First-principles data

At the SCAN level, RuRh (space group P-6m2) shows a calculated electronic band gap of 0.00 eV.
At the DFT (PBE) level, a sheet of CrNbTe4 (+4% biaxial strain in its plane) shows a calculated electronic band gap of 0.00 eV.
At the HSE06@PBE level, ordered Ge₀.₅Si₀.₅O₂ (space group Cmmm) (ε_biax = +2% in the (100) plane, all other strains zero) shows a calculated electronic band gap of 4.37 eV.
At the BLYP level, WTiSi₂ (space group Pmc2₁) shows a calculated electronic band gap of 0.00 eV.
At the HSE06@PBE level, a two-dimensional structure of MgP₂SnS₆ shows a calculated electronic band gap of 2.62 eV.
According to MS2, TiAlAs (space group Fdd2) (+3.6% biaxial strain in the (001) plane) has a calculated electronic band gap of 0.00 eV.
According to RPBE, FeAl (space group Pm-3m) has a calculated electronic band gap of 0.00 eV. Experimentally, FeAl (Pm-3m) has a band gap of 0 eV (metallic, no gap).
According to PBEsol+D3(BJ), Na4TeO5 (space group P-1) (at 12 GPa) has a calculated electronic band gap of 2.46 eV.
According to DFT (PBEsol), BaAl₂HfO₆ (space group P4/mmm) has a calculated electronic band gap of 2.06 eV.
At the LAK level, AlTaCl₈ (space group P2) shows a calculated electronic band gap of 3.15 eV.
At the DFT (PBE) level, CsCrP2Te7 (space group C2) (+1% uniaxial strain along [100]) shows a calculated electronic band gap of 0.22 eV.
At the DFT-LDA level, HfPtSe₂Te₂ (space group Pm) (-4.5% equibiaxial strain in (100)) shows a calculated electronic band gap of 0.00 eV.